Computed values

| Compound | Symmetry | System | expt. | Functional | Remark | Volume [Å³/atom] |
|---|---|---|---|---|---|---|
| MgHg3S2SeTe | Cm | - | - | DFT-PBEsol | - | 27.6 |
| LiAg₂SbS₄ | I-4 | +1% uniaxial strain along [110] | - | DFT-PBEsol | - | 22.6 |
| PbTiO₃ (PTO) | R3m | - | PbTiO3 (P4mm): volume 12.63 Å³/atom (diffraction) | DFT-PBEsol | - | 12.3 |
| FeGa₂S₄ (iron thiogallate) | C2/m | - | FeGa2S4 (P-3m1): volume 19.91 Å³/atom (diffraction) | r²SCAN+rVV10 | - | 18.6 |
| Ga₄TeSe₂S | Pm | - | - | MACE-MPA-0+D3(BJ) (machine-learned potential) | - | 25.3 |
| LiAg2Ge | Fm-3m | - | volume 15.82 Å³/atom (diffraction) | DFT-HSE06 | - | 16.3 |
| YAu4In | Cmmm | - | - | HSE03 | - | 19.8 |
| CuAgCoBr₄ | I-4 | +1.5% uniaxial strain along [110] | - | DFT-r2SCAN | - | 27.9 |
| Ag₂Ga₂S₃Te | C2 | +1.5% biaxial strain in the (010) plane | - | revPBE0 | - | 24.6 |
| SiO₂ (silica) | P2₁/c | - | SiO2 (P3121): volume 12.58 Å³/atom (diffraction) | r²SCAN+D3(BJ)-ATM | - | 13.6 |
| CsZnI3 | Cmc21 | - | - | SevenNet-l3i5 (machine-learned potential) | - | 51.5 |
| Ti₄CN₃ | Cmmm | - | - | DFT-HSE06 | - | 9.5 |
| HfZrPtSe₆ | P3m1 | - | - | r²SCAN+D3(BJ) | - | 24.0 |
| CuSc₂O | R3m | -3% biaxial strain in the (0001) plane | - | SevenNet-0 (machine-learned potential) | - | 13.4 |
| NaLiSrSiO₄ | I-4 | - | - | r²SCAN+D4 | - | 11.8 |
| Mg₄BiSbN₆ | Cm | - | - | PET-OMat-S+D3(BJ) (machine-learned potential) | - | 14.0 |
| Li₄NBr | R-3m | - | - | DFT (LDA) | - | 13.0 |
| C40 chromium disilicide | P6₂22 | -1% biaxial strain in the (0001) plane | unstrained CrSi2 (P6422): volume 12.02 Å³/atom (diffraction) | PET-MAD-S 1.6 (machine-learned potential) | - | 11.5 |
| Hf₂RuPd | Fm-3m | - | - | PET-OMAD-S (machine-learned potential) | - | 17.2 |
| MgPd₂Ga | P6₃/mmc | - | - | DFT-PBEsol | - | 16.3 |
| TiPdPb | F-43m | - | - | DFT-PBEsol | - | 20.1 |
| H (hydrogen) | Pa-3 | at 4 GPa | - | PBEsol+D3 | doubtful: the pseudopotential, basis or grid may have caused an error | 5.6 |
| KZnSb | P6₃/mmc | - | volume 31.24 Å³/atom (diffraction) | DFT-r2SCAN | - | 31.2 |
| TiVN₂ | C2/m | - | - | DFT-HSE06 | - | 8.8 |